Simulation summary

According to PET-MAD-S 1.6 (machine-learned potential), YPt2InSb (space group P4/nmm) has a volume of 22.6 Å³/atom.
According to PBE, monoclinic In$_{2}$B$_{2}$N$_{3}$As (space group #8) (external pressure of 7.5 GPa) has a volume of 12.3 Å³/atom.
At the PBE level, SrPbO3 (space group Imma) shows a volume of 15.5 Å³/atom. Experiment gives SrPbO3 (Pnma) a volume of 14.54 Å³/atom (diffraction).
According to PBEsol, monoclinic NiPdPt$_{2}$Si$_{4}$ (space group #6) has a volume of 14.1 Å³/atom.
At the PBE+D3(BJ) level, hexagonal ReMo$_{2}$NbS$_{8}$ (space group #187) shows a volume of 17.5 Å³/atom.
According to LDA, monoclinic Mn$_{3}$Cd$_{2}$O$_{8}$ (space group #12) (-3% biaxial strain parallel to (010)) has a volume of 10.4 Å³/atom. Experiment gives unstrained Mn3Cd2O8 (C2/m) a volume of 11.22 Å³/atom (diffraction).
According to PBE, tetragonal HfTiCN (space group #123) (+1.5% biaxial strain parallel to (001)) has a volume of 11.3 Å³/atom.
At the r2SCAN level, In2AlGaP3As (space group Pmm2) (at 3 GPa) shows a volume of 22.7 Å³/atom.